DFT results

| formula | space group | case | method | remark | result | lab value |
|---|---|---|---|---|---|---|
| MoTiTe4 | P-3m1 | (0001) plane strained biaxially by -1% | rev-vdW-DF2 | - | mean atomic volume 25.8 Å³/atom | - |
| SnSi2Ge3 | I-4m2 | - | r²SCAN | - | calculated smallest direct gap 0.437 eV | - |
| TaTiC2 | P63mc | - | GGA-PBEsol | - | mean atomic volume 12.0 Å³/atom | - |
| ordered In0.375Al0.625N | P3m1 | - | PET-MAD-S 1.6 (machine-learned potential) | - | mean atomic volume 12.3 Å³/atom | - |
| thiospinel V2CuS4 | - | (110) plane strained biaxially by -1% | GGA-PBEsol | - | spin polarization near the Fermi level 58.15 %; maximum site-projected spin moment 1.348 μB; strain energy per atom 0.429 meV/atom; average in-plane normal stress (+ tensile, − compressive) -0.539 GPa | - |
| GaAs (gallium arsenide) | - | lattice parameters set to GaP values | GGA-PBE | without LO-TO splitting | maximum zone-center phonon frequency (no LO-TO splitting) 294 cm-1 | unstrained GaAs (F-43m): highest zone-centre phonon 269.1 cm⁻¹ (polycrystal, 295 K, micro-Raman) |
| Ga2TeSe | P-6m2 | P-6m2 order with 5% unlike pairs | PET-MAD-S 1.6+D3(BJ) (machine-learned potential) | - | E − E(P-6m2 order, 30% unlike pairs) 3.214 meV/atom | - |
| HfSiO4 (hafnium silicate) | P-421m | - | GGA-PBEsol | - | E_form -3.08 eV atom⁻¹ | HfSiO4 (I41/amd): formation enthalpy -2050 kJ/mol (powder, 298 K, drop solution calorimetry) |
| ReMoO6 | Cmmm | - | GGA-PBE | doubtful | E_form -1.76 eV atom⁻¹ | - |
| ordered WS1.5Se0.5 | P-3m1 | - | GFN1-xTB (tight binding) | - | lowest zone-center optical phonon frequency (negative if imaginary) 15.33 cm-1 | - |
| CoMnB4 | Pmm2 | (001) plane strained biaxially by +1.2% | GGA-PBEsol | - | longest center-to-vertex distance in the Mn coordination polyhedron 2.113 Å; out-of-plane strain ε⊥ for the (001) orientation -0.360 % | - |
| ordered W0.5Mo0.5Al5 | P312 | (0001) plane strained biaxially by -2% | PET-OMAD-S (machine-learned potential) | - | strain energy per atom 11.07 meV/atom; average in-plane normal stress (+ tensile, − compressive) -6.327 GPa | - |
| TiGeO4 | Cmmm | - | GGA-PBEsol | - | E_form -2.44 eV atom⁻¹ | - |
| W3HfSe8 | P1 | - | MACE-MPA-0 (machine-learned potential) | - | bulk modulus B 75 GPa | - |
| CuCoFe2 | P4/mmm | - | GGA-PBEsol | - | mean atomic volume 11.0 Å³/atom | - |
| GaIn2NAs2 | Cm | - | GGA-PBEsol | - | volumetric mass density 5.973 g/cc; mean nearest-neighbour distance 2.204 Å; a-axis length 12.97 Å; lattice parameter b 3.940 Å; lattice constant c 5.535 Å; cell angle beta (conventional cell) 114.4 ° | - |